Sr4Be2Al6O3(BO3)8 (R32) by r2SCAN → bulk modulus K 70 GPa
CaMgMn2O4 (Pc, monoclinic) by r2SCAN → bulk modulus K 109 GPa
KNa2PO4 (Pna21) by r2SCAN → bulk modulus K 46 GPa
Li3Ti3V2Co5Ge5 (Imm2, orthorhombic) by r²SCAN+rVV10 → bulk modulus K 168 GPa
AlSi (P-1, triclinic) by r2SCAN → bulk modulus K 70 GPa
pyrite-type manganese disulphide by r2SCAN → bulk modulus K 66 GPa [observed: bulk modulus = 65.9 GPa (pyrite, powder, 300 K, synchrotron XRD in diamond anvil cell)]
PtIrO2 (R-3m) by r2SCAN → bulk modulus K 229 GPa
Zr4NbGe2Si (I4/mcm) by PBEsol → bulk modulus K 143 GPa
SrScGe (P4/nmm, tetragonal) by r2SCAN → bulk modulus K 45 GPa
BeAl2Se4 (Pnma, orthorhombic) by r²SCAN+rVV10 → bulk modulus K 79 GPa
Na4RuSi (P4/nmm, tetragonal) by r2SCAN → bulk modulus K 17 GPa
H-lanthanum orthoborate by r2SCAN → bulk modulus K 111 GPa
MnNi4Ga2Al (R-3m, rhombohedral) by r2SCAN → bulk modulus K 171 GPa
V4Be2C5 (R-3m, rhombohedral) by r2SCAN → bulk modulus K 268 GPa
Ge3P4 (I-42m, tetragonal) by r2SCAN → bulk modulus K 58 GPa
TeS2O8 (P-1, triclinic) by r²SCAN+rVV10 → bulk modulus K 24 GPa
RbPd5Sb3 (Cmcm) by r2SCAN → bulk modulus K 86 GPa
ScHf2Pt3SnGeBi (Imm2, orthorhombic) by r2SCAN → bulk modulus K 137 GPa
Ni6GeO8 (Fm-3m, cubic) by r²SCAN+U+rVV10 → bulk modulus K 192 GPa
Ni3Rh8 (C2/m, monoclinic) by r2SCAN → bulk modulus K 248 GPa
Ho3N2 (P-3m1, trigonal) by r²SCAN+D4 → bulk modulus K 112 GPa
ordered BeGe0.5Si0.5N2 (I-4, tetragonal) by r²SCAN+rVV10 → bulk modulus K 226 GPa
BaCd2Zn2Se5 (P-4m2, tetragonal) by r²SCAN+rVV10 → bulk modulus K 56 GPa
RuZn6 (Fm-3m, cubic), treated as non-magnetic by r2SCAN → bulk modulus K 120 GPa